First-principles data

AcHgO6I (P312) | r²SCAN+rVV10 | V/N 15.5 Å3/atom
Sr6AlFeO2 (Fm-3m, no. 225) | DFT (PBEsol) | V/N 26.2 Å3/atom
SrCoAl6 (P4/mmm, no. 123) | PET-OMat-S (machine-learned potential) | lowest optical phonon frequency at Γ (imaginary shown as negative) 77.84 cm⁻¹
InAl5P6 (R3) | DFT-LDA | computed direct gap Eg,dir 2.078 eV
ScZnGaSi (Pmmm, no. 47) | SCAN (remark: doubtful: it includes the strain energy of another functional's geometry) | enthalpy of formation -0.42 eV atom⁻¹
ScAu4Sn (P6/mmm, no. 191) | PET-OMat-S (machine-learned potential) | V/N 20.0 Å3/atom
YSc3Ge4 (Cm, no. 8) | r2SCAN meta-GGA | enthalpy of formation -0.91 eV atom⁻¹
Sc2PC (R-3m, no. 166), same cell size and shape as Sc2PO | r2SCAN meta-GGA | average DOS within approximately ±0.2 eV of the Fermi level 0.527 states/eV per atom | mean Fermi speed 5.048 10⁵ m/s | orientationally averaged unscreened plasma frequency 5.333 eV | ωp (basal plane) 5.480 eV | ωp ∥ c 5.028 eV | directionally averaged resistivity–mean free path product 10.00 10⁻¹⁶ Ω m²
Mg2TaO3 (P-3m1, no. 164) | MS1 | average DOS within approximately ±0.4 eV of the Fermi level 0.131 states/eV per atom
InGaZnO4 (R3m), -3% uniaxial strain along [11-20] | r2SCAN meta-GGA | mean ε_trans 1.032 %
FrKBr2 (R-3m, no. 166), same cell size and shape as FrKI2 | DFT (PBEsol) | lowest optical phonon frequency at Γ (imaginary shown as negative) 32.59 cm⁻¹
TaRuAs (F-43m, no. 216), (111) biaxial strain, ε = -1.5% | r2SCAN meta-GGA | V/N 17.2 Å3/atom
TiV2RuN4 (P-3m1, no. 164) | r²SCAN-L | V/N 9.2 Å3/atom
Hf2TaV3N6 (R32, no. 155) | HSE12+SOC | computed band-gap energy 0.00 eV
FeGa3 (P42/mnm, no. 136) | N12 | V/N 15.3 Å3/atom [lab value: volume = 16.07 Å³/atom (diffraction)]
FeBiTe (P21/c, no. 14) | PBE0 (remark: doubtful: the cells may differ in a second way, such as a distortion that only some of them made, so their differences needn't come from the stated change; without LO-TO splitting) | top zone-centre optical mode 301 cm⁻¹
MgCd4Se5 (R3m, no. 160), (0001) biaxial strain, ε = +1.2% | DFT (PBEsol) | V/N 28.1 Å3/atom
InAlSb2 (P-4m2), -1.6% biaxial strain in the (001) plane | PET-MAD-S 1.6+D3(BJ) (machine-learned potential) | energy relative to the unstrained structure 3.321 meV atom⁻¹ | average in-plane stress (σxx + σyy)/2 (tensile > 0) -1.056 GPa
fluorite-type CoSi2 (Fm-3m, no. 225), ε_biax = +2% in the (001) plane, all other strains zero | r2SCAN meta-GGA | average DOS within approximately ±0.2 eV of the Fermi level 0.341 states/eV per atom | mean Fermi speed 7.557 10⁵ m/s | orientationally averaged unscreened plasma frequency 6.344 eV | ωp (basal plane) 6.395 eV | ωp ∥ c 6.242 eV | directionally averaged resistivity–mean free path product 9.575 10⁻¹⁶ Ω m² [lab value: unstrained CoSi2 (Fm-3m): plasma energy = 5.8 eV (optical)]
NbRh5 (Cmmm, no. 65), (001) biaxial strain, ε = +2.4% | HSE06 hybrid DFT | V/N 14.4 Å3/atom
SnSiGe2 (R3m, no. 160) | GFN1-xTB (tight binding) | V/N 25.3 Å3/atom
PbSnO3 (R-3), at 3 GPa | PET-OMAD-S (machine-learned potential) | V/N 15.2 Å3/atom [lab value: PbSnO3 (Fd-3m) at ambient pressure: volume = 15.39 Å³/atom (diffraction)]
ScRhPt2 (P4/mmm, no. 123) | r²SCAN+rVV10 | enthalpy of formation -0.99 eV atom⁻¹
Rh2AgSn (Fm-3m, no. 225) | PET-MAD-S 1.6 (machine-learned potential) (remark: without LO-TO splitting) | top zone-centre optical mode 185 cm⁻¹
Sc2AlN3 (I4/mmm), at 3 GPa | HSE06 hybrid DFT | lowest optical phonon frequency at Γ (imaginary shown as negative) 101.5 cm⁻¹
TiMoS2Te2 (P3m1, no. 156) | r²SCAN+D3(BJ) | lowest optical phonon frequency at Γ (imaginary shown as negative) 24.76 cm⁻¹
ScNb2Si (P4/mmm, no. 123), same cell size and shape as ScNb2Al | optB86b-vdW (remark: doubtful) | mean Fermi speed 2.861 10⁵ m/s
Mo2SiGe3 (C2) | DFT (PBEsol) (remark: without LO-TO splitting) | top zone-centre optical mode 338 cm⁻¹
Ti2N2S (I4/mmm, no. 139) | PBEsol+DMFT | largest local d moment surviving at long times in the paramagnet 0.039 Bohr magnetons | largest instantaneous d-electron local moment 1.337 Bohr magnetons
RbC (P-62m, no. 189) | r2SCAN meta-GGA | V/N 27.4 Å3/atom
Sc3CSn (Pm-3m, no. 221) | PET-OMAD-S (machine-learned potential) | bulk modulus K 103 GPa
NaScTi2O6 (R3) | r2SCAN meta-GGA | V/N 10.9 Å3/atom